r²SCAN predicts that cubic N2 Si1 (space group Pa-3) has a lattice constant a of 4.440 Å. Experimentally, N2 Si1 (Pa-3) has a = 4.437 Å. PBEsol gives monoclinic Cl2 P1 Sb1 Sr4 (space group P2/m) (remark: doubtful) a mean electron effective mass of 0.37 electron masses. N12 predicts that a nanosheet of rhombohedral zirconium disulphide (ZrS2) (space group R-3m) (3-layer) has an ionization potential of 6.3 eV. Measurements on ZrS2 (P-3m1) find an ionisation energy of 6.9 eV (single crystal, (001) face, photoemission threshold). BEEF-vdW gives monoclinic Hf1 Mo2 S5 Se5 Ti2 (space group Cm) (remark: doubtful: it includes the strain energy of another functional's geometry) a formation energy of -0.9 eV per atom. r²SCAN gives the (110) surface of Ba2SrMg (space group P4/mmm) (12.2 Å film) (remark: doubtful) a density of states within about 0.2 eV of the Fermi level of 1.275 states/eV per atom. rev-vdW-DF2 gives Cd6Zn6S9Te2Se (space group P31m) a hole mass (harmonic mean over directions) of 0.264 m_e. r2SCAN+D3(BJ) predicts that MoSeTe (space group Pnnm) has a hole mass (harmonic mean over directions) of 1.168 m_e. PBEsol predicts that the B_C defect in hexagonal Ba3 C3 N3 Rh1 (space group P63/m) (1/12 substitution) (remark: doubtful) has a substitution energy of -0.3 eV.